Calculated properties

We ran r2SCAN on NaBaBr₃ in Pnma and found that its average volume per atom is 32.4 Å³ per atom.
When SiBCP in P3m1 is calculated with r2SCAN, the average volume per atom is 11.2 Å³ per atom.
We ran r2SCAN on Ge₃As₄ in I4̄2m and found that its average volume per atom is 23.5 Å³ per atom.
We ran PBE0 on HfO₂ in Pnma and found that its average volume per atom is 14.2 Å³ per atom. In the lab, HfO2 (P21/c) shows a volume of 11.53 Å³/atom (diffraction).
When Mg₃CdZn₄Si₆As₁₂S₂ in P1 is calculated with r2SCANh, the average volume per atom is 22.3 Å³ per atom.
When Hf₅N₄ in P3̄m1 is calculated with r2SCAN, the average volume per atom is 12.9 Å³ per atom.
When ScZrN2 in P-3m1 is calculated with r2SCAN, the average volume per atom is 11.7 Å³ per atom.
We ran r2SCAN on Sr₂AlGeO₆ in Fm3̄m and found that its average volume per atom is 11.0 Å³ per atom.